Calculated properties

Compound & Space group & System & Method & Remark & Result & lab value \\
\hline
V2MoS6 & P-1 & on the lattice of V2MoSe6 & r2SCAN+rVV10 & - & DOS near E$_{F}$ (about ±0.4 eV) 0.398 states/eV per atom; degree of spin polarisation around E$_{F}$ 49.54 %; largest atomic spin magnetic moment 1.229 Bohr magnetons & - \\
niobium sulfide NbS$_{2}$ & P6$_{3}$/mmc, No. 194 & uniaxial strain ε = -3% along [11$\bar{2}$0] & r2SCAN+D3(BJ) & - & DOS near E$_{F}$ (about ±0.4 eV) 0.555 states/eV per atom; strain energy per atom 9.187 meV per atom; uniaxial normal stress (compression negative) -5.432 GPa & - \\
ytterbium manganese antimonide YbMnSb$_{2}$ & P4/nmm, No. 129 & UUDD spin arrangement & DFT (PBEsol) & 4f moments left out & DOS near E$_{F}$ (about ±0.4 eV) 0.594 states/eV per atom; largest atomic spin magnetic moment 3.102 Bohr magnetons; energy relative to the ferromagnetically initialized state -75.96 meV per Mn atom & YbMnSb2 (orthorhombic Pnma): ordered moment = 3.17 μB (single crystal, for Mn, single-crystal neutron diffraction) \\
Si3NbO8 & Cmmm & - & WC & - & DOS near E$_{F}$ (about ±0.4 eV) 0.115 states/eV per atom & - \\
Zr2STe3 & P-3m1 & - & r2SCAN+rVV10 & - & DOS near E$_{F}$ (about ±0.4 eV) 0.215 states/eV per atom & - \\
PbSi$_{5}$CGe$_{5}$ & P3m1, No. 156 & - & MN12-SX & - & DOS near E$_{F}$ (about ±0.4 eV) 0.113 states/eV per atom & - \\
W-Au-Zn-Pd compound W$_{2}$Au$_{10}$Zn$_{3}$Pd & Amm2, No. 38 & - & DFT (PBEsol) & - & DOS near E$_{F}$ (about ±0.4 eV) 0.486 states/eV per atom & - \\
Ba3MnSb2O6 & P-3m1 & at 9 GPa & LDA+U & - & DOS near E$_{F}$ (about ±0.4 eV) 0.188 states/eV per atom; degree of spin polarisation around E$_{F}$ 12.74 %; largest atomic spin magnetic moment 4.315 Bohr magnetons & - \\
strontium lanthanum oxide SrLaO$_{4}$ & C2/m, No. 12 & C2/m ordering, 54% unlike pairs & hybrid DFT (HSE06) & - & DOS near E$_{F}$ (about ±0.4 eV) 0.636 states/eV per atom & - \\
ruthenium cobalt nickel silicide RuCoNi$_{2}$Si$_{8}$ & R$\bar{3}$m, No. 166 & at 6 gigapascals & DFT (r2SCAN) & - & DOS near E$_{F}$ (about ±0.4 eV) 0.234 states/eV per atom & - \\
Mg$_{6}$SiGe$_{3}$ & Immm, No. 71 & - & DFT (r2SCAN) & - & DOS near E$_{F}$ (about ±0.4 eV) 0.275 states/eV per atom; total-energy difference E − E(ordered Amm2) -1.087 meV per atom & - \\
Rh-Ni-Pd-Zn compound Rh$_{4}$NiPdZn$_{6}$ & I4/mmm, No. 139 & - & DFT (LDA) & - & DOS near E$_{F}$ (about ±0.4 eV) 0.612 states/eV per atom & - \\
Ba-Sr-Ga compound BaSrGa$_{2}$ & P2$_{1}$/m, No. 11 & - & DFT (r2SCAN) & - & DOS near E$_{F}$ (about ±0.4 eV) 0.630 states/eV per atom & - \\
AlGaNAs & Pmm2, No. 25 & - & SCAN+rVV10 & - & DOS near E$_{F}$ (about ±0.4 eV) 0.115 states/eV per atom & - \\
In$_{2}$Al$_{2}$SeS$_{3}$ & C2/m, No. 12 & C2/m ordering, 40% unlike pairs & DFT (r2SCAN) & - & DOS near E$_{F}$ (about ±0.4 eV) 0.065 states/eV per atom; energy difference ΔE with respect to the Cm arrangement having 40% dissimilar-atom pairs 0.022 meV per atom & - \\
Co-Al compound Co$_{5}$Al$_{7}$ & Amm2, No. 38 & [100], [010] shear strain component = +3% & GAM & - & DOS near E$_{F}$ (about ±0.4 eV) 0.852 states/eV per atom; degree of spin polarisation around E$_{F}$ -43.69 %; largest atomic spin magnetic moment 1.199 Bohr magnetons & - \\